Calculated properties

crystal & space group & case & expt. & method & remark & result \\
\hline
rhombohedral ordered Sn0.5Si1.5GeC & #160 & gallium on the tin site, on 1 of 4 sublattice sites & - & rSCAN & doubtful: it includes the strain energy of another functional's geometry & substitution energy -0.94 eV \\
trigonal ordered MoS0.5Se1.5 & #164 & neutral sulfur vacancy defect, 36-atom cell, chemical potentials of the pure elements & - & MACE-MPA-0+D3(BJ) (machine-learned potential) & - & defect formation energy 3.17 eV \\
Al2BN3 & Cmc21 & - & - & PBE & - & lattice constant a 8.899 Å; lattice constant b 5.116 Å; lattice constant c 4.680 Å; density 3.329 g/cm³; mean distance to the nearest neighbour 1.702 Å; shortest distance between two atoms 1.600 Å \\
Ni2B & I4/mcm & (101) surface, 4.8 Å film & - & vdW-DF2 & - & work function 5.01 eV \\
orthorhombic Pb2SnSe2Te(010) & #44 & 9.3 Å thick film & - & PBE & - & electron affinity 3.74 eV \\
HfTiN2 & P4/mmm & (110) surface, 8.8 Å film & - & RPBE & - & density of states within about 0.2 eV of the Fermi level 0.508 states/eV per atom \\
MgO & Fm-3m & - & volume = 9.28 Å³/atom (77 K, diffraction) & PBEsol & - & volume 9.5 Å³ per atom \\
HfZr3C2Si2 & Pm & - & - & PBE & - & density of states within about 0.4 eV of the Fermi level 0.296 states/eV per atom \\